| Crystal | Space group | Method | Result | measured |
|---|---|---|---|---|
| Ag3(AsF6)F2 | C222 | r2SCAN+rVV10 | Ag 4d PDOS per atom integrated over occupied states 9.9; VBM-referenced center of mass of the occupied Ag 4d partial DOS -1.51 eV; As 4s PDOS per atom integrated over occupied states 0.6; VBM-referenced center of mass of the occupied As 4s partial DOS -11.68 eV; As 4p PDOS per atom integrated over occupied states 0.9; VBM-referenced center of mass of the occupied As 4p partial DOS -7.95 eV | - |
| Cu₁₀HfY | Pmmm | r²SCAN | density of electronic states at εF 0.62 per eV per atom | - |
| Zn₂RuLa | P2₁/m | r²SCAN | average interband contribution to Im(ε) in the 800–2500 nm range 42 | - |
| Ag₇Sc | Fm-3m | r²SCAN | average interband contribution to Im(ε) in the 800–2500 nm range 52 | - |
| AuNiLa₂N | P4/mmm | r²SCAN | mean atomic volume 20 Å³/atom | - |
| anti-Ruddlesden-Popper Ca₄Sb₂O | - | r2SCAN+rVV10 | mean atomic volume 25 Å³/atom | volume = 25.53 Å³/atom (diffraction) |
| Ba2V2Te2O11 | P21/m | r²SCAN | me* (DOS) 8.7 mₑ; effective density of states at the conduction band edge at 300 K 6.5e+20 cm^-3; energy distance from the lowest conduction band to the next 0.00 eV; effective mass of a hole (m*h) 6.1 mₑ; hole DOS effective mass 5.9 mₑ; valence band effective density of states Nv at 300 K 3.6e+20 cm^-3 | - |
| Ir₂MnCr | Pmm2 | r²SCAN | NN Cr–Ir separation 2.65 Å; NN Mn–Ir separation 2.66 Å | - |
| Ag₂KF₃ | Cmc2₁ | r²SCAN | average Bader charge of K 0.88 e; average Bader charge of Ag 0.71 e; average Bader charge of F -0.77 e | - |
| MoNb₆Ta | Cmmm | r²SCAN | unscreened free-carrier plasma energy ħω_p 7.14 eV; minimum unscreened plasma energy over polarizations 6.41 eV; lowest plasmon frequency 10.51 eV; LSPR quality factor −ε′/ε″ (λ = 633 nm) 0.11; percentage of solar radiation absorbed by an opaque slab 31 %; luminous transmittance of a 10 nm thick film 20 % | - |
| ZrTl₂F₆ | P4₂/mnm | r²SCAN | F 2p PDOS per atom integrated over occupied states 5.6; VBM-referenced center of mass of the occupied F 2p partial DOS -2.79 eV | - |
| LuNaCs₂I₆ | Fm-3m | r2SCAN+rVV10 | mean atomic volume 43 Å³/atom | - |
| VCu₃Te₂S₂ | Cmm2 | r²SCAN | shear modulus G 24.7 GPa; modulus of elasticity 61.7 GPa; Poisson's ratio ν 0.25; calculated density 5.18 g/cc; bulk modulus −V(∂P/∂V) 40.7 GPa; elastic anisotropy (universal index) 0.23 | - |
| CuAl₂Se₄O₁₂ | P2₁/c | r2SCAN+U+rVV10 | calculated bandgap energy 2.4 eV | - |
| ordered PtSb₀.₇₅As₀.₂₅ | P-6m2 | r²SCAN | interband part of Im ε(ω) at a photon energy of 3 eV 8.4; interband part of Im ε(ω) at a photon energy of 5 eV 8.4 | - |
| VRhPdCu | P4mm | r²SCAN | net spin moment 0.0 μB per atom | - |
| AlCuLa₂Se₅ | Cmc2₁ | r²SCAN | electron effective mass 0.91 mₑ | - |
| Sc₆Si₂Se₃S | C2/m | r²SCAN | density of electronic states at εF 0.33 per eV per atom | - |
| Sn₅Cu₂Ca₅ | Immm | r²SCAN | elastic constant C11 113 GPa; elastic constant C12 25.4 GPa; elastic constant C13 31.9 GPa; elastic constant C22 86.7 GPa; elastic constant C23 32.2 GPa; elastic constant C33 71.8 GPa | - |
| PdRb₂Br₄Cl₂ | I4/mmm | r2SCAN+rVV10 | E_form -1.3 eV/atom | - |
| AlPdBa | P4/nmm | r2SCAN+rVV10 | absorption cross section per unit volume of a small sphere in water from 400 to 700 nm 33 μm²/μm³; absorption cross section per unit volume of a small sphere in water from 700 to 1350 nm 4.6 μm²/μm³ | - |
| Gd₂CaPo₄ | P2/m | r2SCAN+rVV10 shifted to the HSE06 gap | calculated excess of the optical onset over the energy gap 0.81 eV; direct optical absorption onset E_onset at 10 μm⁻¹ 2.14 eV; α at 589 nm (direct transitions only) 6.4 per μm; photovoltaic efficiency limit of a 0.5 μm film from direct optical transitions 13.2 % | - |
| SrPbCr2O8 | P-3m1 | r²SCAN | hole effective mass in the ab plane 2.0 mₑ; hole effective mass along c 6.1 mₑ | - |
| Cu2HfTeSe2 | C2/m | r²SCAN | electron effective mass 0.80 mₑ | - |
| CsH₂F | Pmmn | r2SCAN+rVV10 | H–H nearest-neighbor distance 0.74 Å; NN Cs–F separation 2.91 Å | - |
| Li3N | P6/mmm | r2SCAN shifted to the HSE06 gap | calculated excess of the optical onset over the energy gap 0.25 eV; direct optical absorption onset E_onset at 10 μm⁻¹ 2.85 eV; α at 589 nm (direct transitions only) 0.00 per μm; photovoltaic efficiency limit of a 0.5 μm film from direct optical transitions 14.9 % | - |
| AlBa₄SbO₈ | Cmmm | r²SCAN | electron effective mass 0.50 mₑ | - |
| GaP3O9 | P21/c | r²SCAN | Ga 4s PDOS per atom integrated over occupied states 0.5; VBM-referenced center of mass of the occupied Ga 4s partial DOS -7.32 eV; Ga 4p PDOS per atom integrated over occupied states 0.8; VBM-referenced center of mass of the occupied Ga 4p partial DOS -5.07 eV; P 3p PDOS per atom integrated over occupied states 1.1; VBM-referenced center of mass of the occupied P 3p partial DOS -5.55 eV | - |
| Cs₂TiO₈P₂ | P2₁2₁2₁ | r²SCAN | mean Cs Bader volume 36.9 Å³; mean Ti Bader volume 8.2 Å³; mean P Bader volume 2.9 Å³; mean O Bader volume 17.6 Å³ | - |
| Co₁₀HfSc | Pmmm | r²SCAN | average Bader charge of Sc 1.60 e; average Bader charge of Hf 1.69 e; average Bader charge of Co -0.33 e | - |
| Pt3RhTe8 | R-3m | r2SCAN+rVV10 | Pt 5d partial density of states at the Fermi level per eV per Pt atom 0.085; Rh 4d partial density of states at the Fermi level per eV per Rh atom 0.15; Te 5s partial density of states at the Fermi level per eV per Te atom 0.004; Te 5p partial density of states at the Fermi level per eV per Te atom 0.35 | - |
| Ti2Pd2Au | Cmcm | r²SCAN | calculated energy gap including spin-orbit interaction 0.00 eV | - |